orthorhombic V₂CrSi₆ (space group C222) was studied in WC, where its density of states within about 0.2 eV of the Fermi energy equals 0.575 states/eV per atom.

Ru2Ge3 (space group R-3c) was studied in M11 (remark: doubtful), where its calculated Eg (direct) equals 5.397 eV. In experiments on Ru2Ge3 (tetragonal (high-temperature), P-4c2), the band gap is 0.34 eV (high-temperature phase, from resistivity, resistivity vs temperature).

Within HSE06, trigonal InSnCrCl₆ (space group P3) (remark: doubtful: it includes the strain energy of another functional's geometry) is found to have an enthalpy of formation of -1.2 eV atom⁻¹.

Within r2SCAN, trigonal MoRu₆Co₃ (space group P3m1) is found to have a net magnetization of 0.6 μB per atom.

Within r2SCAN+D3(BJ), hexagonal FeN₃O₃Br (space group P6₃mc) (at 2 GPa) (remark: doubtful) is found to have a hole effective mass mh* harmonically averaged over directions of 2.607 m0.

MnPd8 (space group I4/mmm) (-1.5% biaxial strain in the (110) plane, other dimensions held) was studied in PBEsol, where its calculated energy gap equals 0.0 eV.

Within SOGGA, MoMn3Te4 (space group P-43m) (remark: doubtful) is found to have a calculated energy gap of 0.0 eV.

Pt (space group Fm-3m) (-2.4% uniaxial strain along [001]) was studied in LDA, where its calculated energy gap equals 0.0 eV. When unstrained Pt (Fm-3m) is measured, the band gap is 0 eV (a metal, no gap).

tetragonal VCoFe (space group P4/nmm) was studied in LDA, where its average volume per atom equals 11 A^3/atom.

Within r2SCAN, cubic SrPtPb (space group P2₁3) is found to have a D_calc of 9.024 g/cm³, a mean nearest-neighbor separation of 2.849 Å, a unit-cell parameter a of 7.118 Å and an average Pb-site bond length (3 nearest neighbors) of 2.692 Å.

alpha-O (space group C2/m) (-3% biaxial strain in the (100) plane) was studied in LDA, where its net magnetization equals 1.0 μB per atom.

Within r2SCAN+rVV10, tetragonal Co₃Ni₂ (space group P4/mmm) is found to have a density of states within about 0.2 eV of the Fermi energy of 0.752 states/eV per atom, a degree of spin polarisation around EF of -62.13 % and a maximum site-projected spin moment of 1.988 μB.

tetragonal Li₃PO₄ (space group I-42m) was studied in PBEsol, where its minimum optical phonon frequency ω_min at the Γ point (imaginary modes negative) equals 241.5 cm^-1, its mean electronic dielectric constant ε∞ equals 2.590, its long-wavelength refractive index n∞ averaged over polarisation directions equals 1.609 and its Δn (ne − no) equals 0.006. Experimentally, Li3PO4 (lithiophosphate, Pmn21) has a refractive index of 1.557 (at 589 nm, middle principal value).

Within r2SCAN, AgAlHBr3 (space group P1) is found to have an enthalpy of formation of -0.8 eV atom⁻¹.

Within PBEsol, Co3PtCu4 (space group P2/m) (+1.6% biaxial strain in the (001) plane) is found to have a density of states within about 0.2 eV of the Fermi energy of 0.987 states/eV per atom, a degree of spin polarisation around EF of -62.84 %, a maximum site-projected spin moment of 1.717 μB, an E_strain of 2.936 meV atom⁻¹ and a direction-averaged in-plane stress σip (positive for tension) of 2.437 GPa.

Within r2SCAN, tetragonal La₂Ni₃MnGa₄ (space group P-4m2) is found to have an average volume per atom of 18 A^3/atom.